Calculated properties

Compound & Symmetry & Case & observed & Functional & Remark & Result \\
\hline
Sc₃BiTe₂(110) surface & I4/mmm, No. 139 & 11.7 Å film & - & r²SCAN+D3(BJ)-ATM & - & surface energy 0.48 J/m² \\
TaMo & P4mm, No. 99 & neutral vacancy on the Ta sublattice (VTa) (next to 8 Mo), 24-atom cell & - & TASK & - & density of states within about 0.4 eV of the Fermi level 0.751 states/eV per atom \\
Mn2CoAl & F-43m & Ge substituting for Mn (next to 4 Co and 4 Mn), 1 in 16 & - & DFT (PBEsol) & doubtful & substitution energy 0.15 eV \\
Ni5Cu & P4/mmm & (110) surface, 5.2 Å film & - & r²SCAN+rVV10 & doubtful: it includes the strain energy of another functional's geometry & surface energy 2.77 J/m² \\
Hf₂Ta₂AlC₃ & P6₃/mmc, No. 194 & Al-site Ga (GaAl), 25% Ga & - & DFT (PBEsol) & - & density of states within about 0.4 eV of the Fermi level 0.258 states/eV per atom \\
Zn₂SiF₈ & C2/m, No. 12 & - & - & mBEEF & doubtful: it includes the strain energy of another functional's geometry & formation energy -2.83 eV per atom \\
V₃C & Pnma, No. 62 & - & - & r2SCAN meta-GGA & - & lattice constant a 5.466 Å; lattice constant b 6.581 Å; lattice constant c 4.842 Å; density 6.286 g/cm³; mean distance to the nearest neighbour 2.127 Å; mean distance from V to its 2 nearest neighbours 2.143 Å \\
V₂WFe(110) surface & Fm-3m, No. 225 & 8.3 Å film & - & r²SCAN+rVV10 & doubtful: a missing or small moment may come from starting with too little spin, or none & surface energy 3.50 J/m² \\
CaPtH₄ & Immm, No. 71 & - & - & r2SCAN meta-GGA & - & electron effective mass 0.27 electron masses \\
Nb₆Mo₅Rh & C2/m, No. 12 & neutral vacancy on the Mo sublattice (VMo) (site 3 of 3), 24-atom cell, from the pure elements & - & r2SCAN meta-GGA & - & formation energy 2.60 eV \\
ordered CdS₀.₃₇₅Se₀.₆₂₅ & P3m1, No. 156 & neutral vacancy on the Cd sublattice (VCd) (site 5 of 8), 48-atom cell & - & r2SCAN meta-GGA & doubtful: the moment doesn't fit the electron count, so bands are partly filled on this k-mesh & net spin moment of the cell 1.554 μB; largest spin moment on one atom 0.253 μB \\
CaC₄O₄ & I4₁/amd, No. 141 & - & - & DFT (PBEsol) & - & calculated widest gap near the Fermi level 3.756 eV; calculated gap between filled and empty levels 3.756 eV \\
VSe₂ & Cmce, No. 64 & isolated sheet, 1 layer & VSe2 (P-3m1): work function = 5 eV (film, 1 layer, 300 K, synchrotron photoemission) & DFT-LDA & - & work function 5.76 eV \\
Pb₃SnS₂Se₂(110) surface & P4/mmm, No. 123 & 11.9 Å film & - & DFT (PBEsol) & - & surface energy 0.22 J/m² \\
ordered Ge₀.₈₇₅Si₀.₁₂₅ & Pm, No. 6 & neutral vacancy on the Si sublattice (VSi), 32-atom cell & - & DFT-LDA & doubtful & net spin moment of the cell 0.000 μB; largest spin moment on one atom 0.000 μB \\
Ta₃Mo₃CN₃ & P4mm, No. 99 & Mo-site vanadium (next to 2 N), 1 in 12 & - & PBEsol+DMFT & - & largest lasting moment of a d shell in the paramagnet 0.365 μB; largest instantaneous moment of a d shell 1.825 μB \\